First-principles data

ordered Cd0.5Hg0.5S0.25Se0.75 (Pm) by Stillinger-Weber (force field) => volume 27.2 Å³/atom
InBTeF4 (F-43m), (110) surface, 10.9 Å film by PET-MAD-S 1.6 (machine-learned potential) (remark: doubtful: the cells may differ in a second way, such as a distortion that only some of them made, so their differences needn't come from the stated change) => surface energy -0.82 J/m2
BiSrS2F (P4/nmm), nanosheet, 2-layer stack by r2SCAN+D3(BJ) => cleavage energy 0.58 J/m2
NiTeSe (P3m1) by optB88-vdW => density of states within about 0.4 eV of the Fermi level 0.473 states/eV per atom
calcite-type FeBO3 (R-3c), substitutional Mn on the Fe site (MnFe), substitution level 1/8 by DFT (PBEsol) => net spin moment of the cell 1.004 μB, largest spin moment on one atom 3.821 μB
BaSrTiMnO6 (Pmmm) by DFT (PBE) (remark: doubtful: it includes the strain energy of another functional's geometry) => formation energy -2.67 eV/atom
ordered Y3Sc0.5Al0.5N4 (C2/m), substitutional C on the N site (CN) (site 3 of 4), x_C = 12.5% by DFT (PBEsol) => lattice constant a 21.95 Å, lattice constant b 3.337 Å, lattice constant c 5.940 Å, mean distance from the doped site to its 6 nearest neighbours 2.386 Å, change in volume per atom 2.186 %
SnCuAg2 (P21/m) by r2SCAN meta-GGA => density of states within about 0.2 eV of the Fermi level 0.250 states/eV per atom
alpha-GeSe (Pnma), sheet, 1 layer by HSE06@PBE => computed band gap 1.62 eV; vs experimental value: GeSe (Pnma): band gap 1.26 eV (nanostructure, 4 layers, diffuse reflectance)
In2O3 (Pbcn), (010) surface, 8.4 Å film by DFT (PBE) => mean distance to the nearest neighbour 2.130 Å, distance between the film's outermost nuclei 7.853 Å, shortest distance between two atoms 2.043 Å
ordered SrTi0.5Zr0.5O3 (P4/mcc) by DFT (PBEsol) => mean electronic relative permittivity 5.397
ordered In0.2Ga0.4Al0.4As (Imm2), substitutional Sn on the Ga site (SnGa) (site 2 of 2), substitution level 1/6 by DFT (PBE) (remark: doubtful) => substitution energy 1.18 eV
WS2 (P63/mmc), nanosheet, 2-layer stack by HSEsol => electron affinity 3.79 eV; vs experimental value: WS2 (R3m): electron affinity 3.62 eV (film, 1 layer, inverse photoemission with UPS)
Ga3Al3Sb2As4 (P3m1) by PET-OMAD-S (machine-learned potential) => volume 24.8 Å³/atom
PbTiBa2O6 (P4mm) by DFT (PBE) => formation energy -2.41 eV/atom
ordered Mg0.5Zn0.5O (C2), substitutional In on the Zn site (InZn) (site 3 of 3), substitution level 1/9 by DFT (PBEsol) => computed widest gap near the Fermi level 1.466 eV, computed gap between filled and empty levels 0.000 eV; vs experimental value: Mg0.5Zn0.5O (alloy): band gap 4.5 eV (film)